Tm2Ni2Sn (P4/mbm): theory against experiment

### Lattice constant a
| source | value | notes |
|---|---|---|
| PBE | 7.291 Å | calculated |
| lab | 7.252 Å | X-ray diffraction |

### Lattice constant c
| source | value | notes |
|---|---|---|
| PBE | 3.604 Å | calculated |
| lab | 3.628 Å | X-ray diffraction |